First-principles data

Compound, Symmetry, Case, Functional, Remark, Result, experimental value
cotunnite strontium fluoride, -, "(010) slab, 5.7 Å thick layer", HSE06@PBE, -, E_vac − E_VBM 9.17 eV, "SrF2 (Fm-3m): ionisation energy 10.96 eV (printed as work function, Fermi energy plus half the gap)"
MoW, Pmmm, "(001) slab, 6.7 Å thick layer", GGA-PBE, doubtful: it includes the strain energy of another functional's geometry, surface energy γ 3.22 J m-2, -
Ta3Ti3C4Si2, P3m1, "neutral Si self-interstitial, 48 atoms per supercell", r2SCAN meta-GGA, -, electronic DOS in a window of about ±0.4 eV centered on the Fermi energy 0.373 states/eV per atom, -
YAuPb, F-43m, -, MACE-MPA-0 (machine-learned potential), -, volume 26.9 Å^3/atom, volume 25.39 Å³/atom (diffraction)